First-principles data

compound; symmetry; case; functional; result; measured
TiZnBi2O6; R3, #146; -; HSE06, of the electrons alone, at long wavelengths; "birefringence 0.120; index of refraction 2.323"; -
ScAlF6; R-3; temperature: 300; r²SCAN; "lattice contribution to the thermal conductivity at room temperature, maximized over direction (Boltzmann equation, r2SCAN functional) 6.72 W/(m·K); isotopically pure average lattice thermal conductivity at room temperature (r2SCAN, BTE) 5.62 W/(m·K); Γ_4ph/Γ_total of heat-carrying phonons at room temperature (r2SCAN, BTE) 15.7 %; phonon MFP at 50% of cumulative κL at room temperature from the Boltzmann transport equation with r2SCAN 5.7 nm; κL along a at room temperature (BTE, r2SCAN) 5.08 W/(m·K); r2SCAN lattice thermal conductivity κL in the b direction at room temperature from the phonon Boltzmann equation 5.08 W/(m·K)"; -
LaCuO2; P63/mmc; -; r²SCAN, Reuss's bound at 300 K; bulk modulus in the Reuss approximation at room temperature from the r2SCAN meta-GGA 105.1 GPa; LaCuO2 (delafossite, R-3m): bulk modulus = 154 GPa (powder, 298 K, 3rd-order Birch-Murnaghan fit, high-pressure XRD)
Bi2FeTa3O12; Pc; -; r²SCAN+U; "mass density 8.79 g/cc; E_compound − E_competing phases 20 meV atom⁻¹"; -
ReTi2B2; P4/mbm, #127; -; r²SCAN, with independent particles; "193 nm k value of the film 2.26; film n at 193 nm 1.89; thickness for OD 3 at 193 nm 47 nm"; -
Sn3Se4; R-3m, #166; -; optB86b-vdW; net magnetic moment μ 0.00 μ_B/atom; -
Ca4SiN4; P-43m; -; PBEsol; theoretical energy band gap 1.17 eV; -
Pt7HoGe2; I4/mmm, #139; -; r²SCAN with the coupling to phonons; γ (r2SCAN) 7.40 mJ/(mol K²); -
MgAs2Te2Se2; R-3m, #166; temperature: 300; r²SCAN+rVV10; "lattice contribution to the thermal conductivity at room temperature, maximized over direction (Boltzmann equation, r2SCAN functional) 2.02 W/(m·K); isotopically pure average lattice thermal conductivity at room temperature (r2SCAN, BTE) 1.61 W/(m·K); Γ_4ph/Γ_total of heat-carrying phonons at room temperature (r2SCAN, BTE) 8.2 %; phonon MFP at 50% of cumulative κL at room temperature from the Boltzmann transport equation with r2SCAN 19.1 nm"; -
CuYO3; Pnma, #62; -; r²SCAN+U; volume per atom 10.8 A^3/atom; -
LaNiH4; Cmcm; (100) surface, no spin; r²SCAN; work function Φ 2.66 eV; -
SnSiF6; R-3m, #166; -; G0W0 from r²SCAN; theoretical smallest vertical QP gap minus fundamental QP gap (G₀W₀ without e–h interaction) 0.29 eV; -
GaTaTi2H; P4/mmm, #123; -; r²SCAN; volume per atom 13.5 A^3/atom; -
Mo3Hg8O13; P2/c, #13; -; r²SCAN+rVV10; K0 44 GPa; -
V2OsS6; P6_3/mcm, #193; temperature: 300; Boltzmann equation in r²SCAN+rVV10; "average κ_lat (r2SCAN+vdW, 300 K) 34.6 W/(m·K); worst-direction phonon thermal conductivity kph at room temperature (Boltzmann transport, r2SCAN) 2.10 W/(m·K); max-to-min anisotropy ratio of the phonon thermal conductivity at room temperature from r²SCAN BTE calculations 24.18; mean relative phonon linewidth at room temperature (BTE, r2SCAN) 0.30 %; coherence fraction κC/(κP + κC) at room temperature from r2SCAN BTE calculations 0.47 %"; -
MgCdZn2Te4; I-42m; -; r²SCAN+rVV10; "mass density 5.18 g/cc; E_compound − E_competing phases 16 meV atom⁻¹; cohesive energy 2.69 eV per atom"; -
InAgSiSe4; I-4, #82; -; TASK; excess of the minimum direct energy gap over Eg (DFT, TASK functional) 0.07 eV; -
BeAlAsSe; Pmn21; -; r²SCAN+rVV10; E_f -0.72 eV per atom; -
Zn8Se7S; F-43m, #216; -; HSE06; net magnetic moment μ 0.00 μ_B/atom; -
Bi3Na4; I4/mmm, #139; -; r²SCAN; reflectivity difference ΔR between polarisations at λ = 633 nm 57 points; -
Fe2BaSe3; Pmc2_1, #26; -; r²SCAN; K0 36 GPa; Fe2BaSe3 (Pnma): bulk modulus = 33 GPa (powder, synchrotron X-ray diffraction in a diamond anvil cell with helium)
Lu5Y5Ni4Pt4Au2Sn2Bi4Sb4; I-4; -; r²SCAN; shear modulus G 51 GPa; -
Ca5Ir3O12; P-62m; -; r²SCAN; spectrally averaged (400–700 nm) volume-normalised absorption of a small nanosphere in water 7.3 μm² per μm³; -
Mo2WO6; P4_2/mnm, #136; temperature: 300; r²SCAN+U; "4-phonon to total scattering rate ratio τ_4ph⁻¹/τ_tot⁻¹ for heat-carrying modes (phonon BTE, r2SCAN+U, 300 K) 3.0 %; phonon mean free path at 50% cumulative lattice thermal conductivity at room temperature (BTE, r2SCAN+U) 120.5 nm"; -